Within r²SCAN, orthorhombic ordered In0.75Al0.125Ga0.125P0.25Sb0.75 (space group Imm2, orthorhombic) is found to have a density of 5.257 g/cm³, a mean distance to the nearest neighbour of 2.621 Å, a lattice constant a of 8.885 Å, a lattice constant b of 8.904 Å, a lattice constant c of 12.60 Å and a mean distance from Ga to its 4 nearest neighbours of 2.650 Å.
Within GGA-PBE, cubic Ru3Co (space group Pm-3m, cubic) is found to have a density of 11.57 g/cm³, a mean distance to the nearest neighbour of 2.639 Å, a lattice constant a of 3.732 Å, a mean distance from Co to its 12 nearest neighbours of 2.639 Å and a mean distance from Ru to its 12 nearest neighbours of 2.639 Å.
Within LDA, Ta3Pb3SeS5 (space group P31m) is found to have a density of 9.150 g/cm³, a mean distance to the nearest neighbour of 2.563 Å, a lattice constant a of 5.744 Å, a lattice constant c of 8.915 Å, a mean distance from Se to its 3 nearest neighbours of 2.566 Å and a mean distance from S to its 3 nearest neighbours of 2.449 Å.
Within GGA-PBE, hexagonal PbAg3Y3Si2 (space group P-6, hexagonal) is found to have a density of 7.258 g/cm³, a mean distance to the nearest neighbour of 2.833 Å, a lattice constant a of 7.248 Å, a lattice constant c of 4.293 Å, a mean distance from Pb to its 9 nearest neighbours of 3.056 Å and a mean distance from Si to its 9 nearest neighbours of 2.874 Å.
cubic ordered Ba0.5Sr0.5Zr0.5Ti0.5O3 (space group F-43m, cubic) was studied in GGA-PBEsol, where its density equals 5.772 g/cm³, its mean distance to the nearest neighbour equals 2.155 Å, its lattice constant a equals 8.090 Å, its mean distance from Ti to its 6 nearest neighbours equals 1.964 Å and its mean distance from Zr to its 6 nearest neighbours equals 2.081 Å.
tetragonal YLaN2 (space group P4/mmm, tetragonal) was studied in r²SCAN, where its density equals 6.343 g/cm³, its mean distance to the nearest neighbour equals 2.557 Å, its mean distance from La to its 6 nearest neighbours equals 2.558 Å and its mean distance from Y to its 6 nearest neighbours equals 2.558 Å.
hexagonal K3B2Nb3O12 (space group P-62m, hexagonal) was studied in r²SCAN, where its density equals 3.847 g/cm³, its mean distance to the nearest neighbour equals 1.843 Å, its lattice constant a equals 8.828 Å, its lattice constant c equals 3.898 Å and its mean distance from Nb to its 6 nearest neighbours equals 1.978 Å. Experiment gives it a = 8.779, c = 3.983 Å (diffraction).
monoclinic ordered In0.5Ga0.5ScO3 (space group Cm, monoclinic) was studied in GGA-PBE, where its density equals 5.028 g/cm³, its mean distance to the nearest neighbour equals 2.025 Å, its lattice constant a equals 11.69 Å, its lattice constant b equals 3.179 Å, its lattice constant c equals 6.823 Å and its β of the conventional cell equals 105.1 °.
Within GGA-PBE, tetragonal ordered In0.25Ga0.75Te (space group I-42m, tetragonal) is found to have a density of 5.790 g/cm³, a mean distance to the nearest neighbour of 2.897 Å, a lattice constant a of 8.283 Å, a lattice constant c of 6.976 Å, a mean distance from In to its 4 nearest neighbours of 2.847 Å and a mean distance from Ga to its 4 nearest neighbours of 3.188 Å.
triclinic ordered Ag2MgGeTe2.5S1.5 (space group P1, triclinic) was studied in GGA-PBEsol, where its density equals 5.184 g/cm³, its mean distance to the nearest neighbour equals 2.453 Å, its lattice constant a equals 7.166 Å, its lattice constant b equals 7.196 Å, its lattice constant c equals 8.774 Å and its mean distance from S to its 4 nearest neighbours equals 2.509 Å.
cubic ordered HgSe0.75S0.25 (space group P-43m, cubic) was studied in GGA-PBEsol, where its density equals 7.910 g/cm³, its mean distance to the nearest neighbour equals 2.600 Å, its lattice constant a equals 6.081 Å, its mean distance from S to its 4 nearest neighbours equals 2.567 Å and its mean distance from Se to its 4 nearest neighbours equals 2.656 Å.
Within GGA-PBE, orthorhombic WVO5 (space group Pmma, orthorhombic) is found to have a density of 6.288 g/cm³, a mean distance to the nearest neighbour of 1.853 Å, a lattice constant a of 7.459 Å, a lattice constant b of 3.736 Å, a lattice constant c of 5.967 Å and a mean distance from V to its 4 nearest neighbours of 1.833 Å.